{"formula": "AsCa2Rh2", "sg": "P-1, triclinic", "case": "phosphorus incorporated on the arsenic sublattice, 1/6 substitution", "xc": "hybrid DFT (HSE06)", "remark": "doubtful: it includes the strain energy of another functional's geometry", "substitution energy [eV]": -0.4}
{"formula": "AuGa3Ni4", "sg": "P4/mmm, tetragonal", "case": "neutral gallium vacancy defect (site 3 of 3), 32-atom simulation cell", "xc": "DFT (PBEsol)", "density of states within about 0.4 eV of the Fermi level [states/eV per atom]": 0.491}
{"formula": "NiSiZr", "sg": "P6_3mc, hexagonal", "xc": "HSE12s", "density of states within about 0.2 eV of the Fermi level [states/eV per atom]": 0.211}
{"formula": "CdHg2STe2", "sg": "Cmc21", "case": "(100) surface, 13.3 Å film", "xc": "DFT (LDA)", "theoretical band gap [eV]": 0.8}
{"formula": "Fe3ScTi2 (1 0 1) surface", "sg": "P4/mmm, tetragonal", "case": "11.2-Å-thick slab", "xc": "DFT (r2SCAN)", "remark": "doubtful", "work function [eV]": 3.7}
{"formula": "ordered LiSn0.5Ge0.5S2", "sg": "Cm, monoclinic", "case": "gallium incorporated on the germanium sublattice, 1/4 substitution", "xc": "hybrid DFT (HSE06)", "theoretical widest gap near the Fermi level [eV]": 2.270, "theoretical gap between filled and empty levels [eV]": 0.000}
{"formula": "CdGdPd", "sg": "P-62m, hexagonal", "xc": "DFT (PBEsol)", "remark": "doubtful: the k-mesh, or the interpolation on it, may be too coarse", "lattice constant a [Å]": 7.559, "lattice constant c [Å]": 3.867, "lab value": "a = 7.582, c = 3.918 Å (diffraction)"}
{"formula": "cobalt carbodiimide", "sg": "P6_3/mmc, hexagonal", "case": "neutral nitrogen vacancy defect, 32-atom simulation cell", "xc": "HSEsol", "net spin moment of the cell [μB]": 11.08, "largest spin moment on one atom [μB]": 2.168}
{"formula": "Ga4V2Zr", "sg": "I4/mmm, tetragonal", "xc": "DFT (PBEsol)", "density of states within about 0.4 eV of the Fermi level [states/eV per atom]": 0.481}
{"formula": "C3N2Ti8", "sg": "C2/m, monoclinic", "case": "neutral titanium vacancy defect (next to 2 C and 1 N), 26-atom cell, μ_i = μ_i(pure element)", "xc": "DFT (LDA)", "remark": "doubtful: it includes the strain energy of another functional's geometry", "formation energy [eV]": 4.5}
{"formula": "perovskite SrHfS3", "sg": "Pnma", "case": "(100) surface, 14.1 Å film", "xc": "DFT (r2SCAN)", "surface energy [J/m2]": 0.6}
{"formula": "Ir3Ru2Zn (1 1 0) surface", "sg": "P4/mmm, tetragonal", "case": "7.6-Å-thick slab", "xc": "hybrid DFT (HSE06)", "work function [eV]": 5.2}
{"formula": "MgNOSc", "sg": "P4/mmm, tetragonal", "case": "neutral nitrogen vacancy defect, 32-atom simulation cell", "xc": "DFT (r2SCAN)", "mean outward shift of the defect site's first shell of neighbours [Å]": 0.062, "largest shift of a host atom [Å]": 0.075}
{"formula": "AgCr4S8Zn", "sg": "F-43m, cubic", "xc": "mBEEF", "remark": "doubtful: it includes the strain energy of another functional's geometry", "formation energy [eV/atom]": -0.8}
{"formula": "Rb2AgNbSe4", "sg": "Fddd", "case": "(100) surface, 6.0 Å film", "xc": "hybrid DFT (HSE06)", "electron affinity [eV]": 3.3}
{"formula": "In7GaSe5S3", "sg": "P3m1", "case": "neutral Se vacancy (site 2 of 5), 48-atom cell, from the pure elements", "xc": "HSE06+D3(BJ)", "remark": "doubtful: it includes the strain energy of another functional's geometry", "formation energy [eV]": 2.6}
{"formula": "Fe6Ni2PdPt3", "sg": "P4/mmm, tetragonal", "xc": "DFT (PBEsol)", "bulk modulus [GPa]": 220}
{"formula": "GaHSiSr (11-20) surface", "sg": "P3m1, trigonal", "case": "4.2-Å-thick slab", "xc": "DFT (LDA)", "remark": "doubtful: it includes the strain energy of another functional's geometry", "surface energy [J/m2]": 1.0}
{"formula": "GaInLaY (1 1 0) surface", "sg": "F-43m, cubic", "case": "10.5-Å-thick slab", "xc": "optB88-vdW", "density of states within about 0.2 eV of the Fermi level [states/eV per atom]": 0.760}
{"formula": "AsCuGa2Te2", "sg": "F222, orthorhombic", "xc": "rVV10", "volume [Å³/atom]": 27}
{"formula": "Hf3InTi", "sg": "Cmcm, orthorhombic", "xc": "GAM", "remark": "doubtful: it includes the strain energy of another functional's geometry", "formation energy [eV/atom]": 0.0}
{"formula": "Se5Te", "sg": "C2, monoclinic", "xc": "DFT (PBEsol)", "lattice constant a [Å]": 12.65, "lattice constant b [Å]": 4.069, "lattice constant c [Å]": 7.106}
{"formula": "Ga4HfV2 (1 0 1) surface", "sg": "I4/mmm, tetragonal", "case": "8.0-Å-thick slab", "xc": "HSEsol", "remark": "doubtful: it includes the strain energy of another functional's geometry", "surface energy [J/m2]": 1.9}
{"formula": "B4HfNb2", "sg": "Immm, orthorhombic", "case": "neutral hafnium on the niobium site, 35-atom simulation cell", "xc": "DFT (r2SCAN)", "mean outward shift of the defect site's first shell of neighbours [Å]": 0.014, "largest shift of a host atom [Å]": 0.018}